DFT results

We ran r2SCAN+rVV10 on PrGeBi in Cmcm, orthorhombic and found that its bulk modulus is 67 GPa.

When SrSbO2Cl in Cmcm, orthorhombic is calculated with r2SCAN+rVV10, the density is 4.99 g/cm³, the energy above competing phases is -63 meV/atom and the cohesive energy is 4.74 eV/atom.

When BaZn2O3 in Cmc21 is calculated with G0W0@r2SCAN, the theoretical band gap by G0W0 is 3.93 eV.

We ran HSE on BN4S4F3 in P21/c, monoclinic and found that its theoretical band gap is 2.45 eV.

When NaCa3Al5SiO13 in P1, triclinic is calculated with HSE, the theoretical least direct gap is 5.14 eV.

When Zn23Be9O32 in P-4, tetragonal (spin polarisation off) is calculated with HSE, the volume is 10.2 Å³ per atom.

When BiSbTe in Pnma, orthorhombic is calculated with r2SCAN+rVV10, the magnetic moment is 0.00 μB per atom.

When Pt3Sn2Sb4 in Pbca is calculated with r²SCAN, the formation energy is -0.46 eV per atom.

When SrAuGa in Imm2, orthorhombic is calculated with r2SCAN+rVV10, the density is 8.38 g/cm³, the energy above competing phases is -25 meV/atom, the cohesive energy is 3.64 eV/atom and the states at Fermi level is 0.51 per eV per atom.

Experiment gives Nd4O4Se3 (Amm2) a band gap of 1.87 eV (diffuse reflectance). When Nd4O4Se3 in Amm2, orthorhombic is calculated with HSE (remark: 4f levels left out), the theoretical band gap is 2.20 eV.

When the (110) ThCu4Ag surface in F-43m, cubic is calculated with the study of adsorption in HSE06+D4 (starting from r2SCAN's structures), the adsorption energy of S by HSE06+D4 is -2.562 eV.

We ran r²SCAN on Tl4ThTe4 in C2/m, monoclinic and found that its formation energy is -0.76 eV per atom.

Experimentally, Ho2Mn2O7 (Fd-3m) has a saturation moment per atom of 1.127 μB (powder, SQUID saturation magnetisation at 5 K). We ran r²SCAN on Ho2Mn2O7 in Fd-3m, cubic (remark: 4f moments left out) and found that its largest atomic moment is 2.58 μB, its magnetisation is 0.58 T and its lead of parallel spins over the best other order is 1 meV per magnetic atom.

When the (0001) YTiSbO6 surface in P312, trigonal is calculated with r2SCAN+rVV10, the surface energy is 1.48 J/m².

When the (001) Ti4Cd2O surface in C2/m, monoclinic is calculated with r²SCAN, the surface energy is 1.31 J/m².

We ran G0W0@r2SCAN on arsenic monoselenide in P21/c, monoclinic and found that its theoretical excess of the least direct gap over the band gap by G0W0, before the exciton is 0.37 eV.

We ran r²SCAN on Ni2NbSb in Fm-3m, cubic and found that its volume is 14.6 Å³ per atom.

We ran r²SCAN on AgHgVO4 in C2, monoclinic and found that its formation energy is -1.43 eV per atom.

We ran a hybrid's calculation of manganese's light (HSE06 ΔSCF on r2SCAN+U's structure, scaled to measurement) on ZnHfN2 in P3m1, trigonal and found that its energy of Mn²⁺'s emission is 1.841 eV.

When the (102) ErZnAsO surface in P4/nmm, tetragonal is calculated with RPBE, the adsorption energy of H by RPBE is 0.48 eV.

When the (210) CsCl-type ScRu surface is calculated with r²SCAN, the work function is 3.68 eV.

When KNdTe2 in R-3m, rhombohedral is calculated with HSE (remark: 4f levels left out), the theoretical band gap is 1.87 eV.

When a (0001) slab of skippenite (Bi2TeSe2) in R-3m, rhombohedral is calculated with r2SCAN+rVV10, the surface energy is 0.16 J/m².

When Sr3PdSb2 in Pnma (carriers: electrons) is calculated with HSE, the least vertical distance from the electrons' band to the next, near its edge, in HSE06, up to 5 eV is 0.00 eV.

We ran r2SCAN+rVV10 on Ba2O(SeO4) in P21/c and found that its magnetic moment is 0.00 μB per atom.

When RhPd5 in P-3m1, trigonal is calculated with r2SCAN+rVV10, the largest atomic moment is 1.13 μB, the magnetisation is 0.41 T, the size of the spin polarisation at Fermi level is 32 % and the lead of parallel spins over the best other order is 21 meV per magnetic atom.

When the (211) surface of Nb3Sb in Pm-3n is calculated with GGA-PBEsol, the surface energy is 2.22 J/m².

When SrCa2As2 in P-3m1, trigonal is calculated with r²SCAN, the volume is 30.6 Å³ per atom.

We ran r2SCAN+rVV10 on Mn2TaSe6 in C2/m, monoclinic and found that its barrier to sliding is 2.69 meV/Å².

When a neutral Zn vacancy in Th2AgZn3 in Pmm2 is calculated with r2SCAN+rVV10, the change of the net moment by a vacancy is 0.00 μB.

We ran r²SCAN on the (001) TaV2C surface in P4/nmm, tetragonal (slab: large) and found that its adsorption energy of O by r2SCAN is -2.679 eV.

We ran B3LYP on SrCu7P8N16 in I-4, tetragonal and found that its magnetic moment is 0.00 μB per atom.